Simulation summary

DFT (PBEsol) predicts that a neutral Te-on-Se antisite (site 1 of 3) in Cd4Hg2Se3Te3 (space group P3m1) (36-atom cell) has a theoretical gap between the highest occupied and lowest unoccupied levels of 0.000 eV.
DFT (r2SCAN) gives a neutral S vacancy in ordered AgTe₀.₅S₀.₅ (space group Pc, monoclinic) (relative to the pure elements, supercell of 32 atoms) a ΔEf of 0.70 eV.
EAM (force field) predicts that Ag₂Cu₄Ni (space group I4mm, tetragonal) (remark: doubtful: it relaxed to a cell whose proportions differ from the given one's by over 8%) has a C44 of 61.74 GPa, a Poisson's ratio νH in the Hill approximation of 0.372, a polycrystalline longitudinal sound velocity of 4.066 km s⁻¹, a transverse elastic wave velocity in the polycrystal of 1.836 km s⁻¹ and a θD^el of 258.0 K.
HSE06+D3(BJ) gives a sheet of GaIn₇S₃Se₅ (space group Pm, monoclinic) (2-layer-thick film) an effective mass of electrons of 0.19 m_e.
DFT (r2SCAN) gives GeO2 (space group Ibam) a V/N of 14.6 Å3/atom. As measured, GeO2 (P42/mnm) has a volume of 9.22 Å³/atom (diffraction).
DFT (r2SCAN) predicts that ZnGePAs (space group I212121) has an a of 5.540 Å, a b-axis lattice constant of 5.580 Å and a unit-cell parameter c of 10.96 Å.
PET-OMat-S (machine-learned potential) predicts that AlS (space group Fm-3m, cubic) has a V/N of 17.7 Å3/atom.
DFT (r2SCAN) predicts that a neutral Ba vacancy in Ba₂LaO₆Zr (space group C2/m, monoclinic) (supercell of 30 atoms) has a mean outward NN displacement Δr around the defect of 0.462 Å and a maximum host-atom displacement Δr_max of 1.358 Å.
hybrid DFT (HSE06) gives a Fe atom occupying a Cu lattice site (site 1 of 2) in AgCu₆In (space group P-6m2, hexagonal) (1 in every 18 substituted) (remark: doubtful: it includes the strain energy of another functional's geometry) a substitution energy of 0.64 eV.
OFR2 gives AsC₄PSb₂Sc₈ (space group Imm2, orthorhombic) (remark: doubtful: it includes the strain energy of another functional's geometry) a mixing enthalpy with respect to P-6m2 Sc₄C₂SbAs and P-6m2 Sc₄C₂SbP of 2.216 meV/atom.
PET-OMat-S (machine-learned potential) gives a neutral Fe vacancy (next to 8 Ni and 4 Pt) in CoFe₂Ni₃Pt₂ (space group P4mm, tetragonal) (relative to the pure elements, supercell of 32 atoms) a ΔEf of 1.64 eV.
hybrid DFT (HSE06) predicts that a (010)-oriented ordered RbCl₀.₂I₀.₈ surface (space group Immm, orthorhombic) (film thickness 10.8 Å) has a CBM depth below vacuum of 1.35 eV.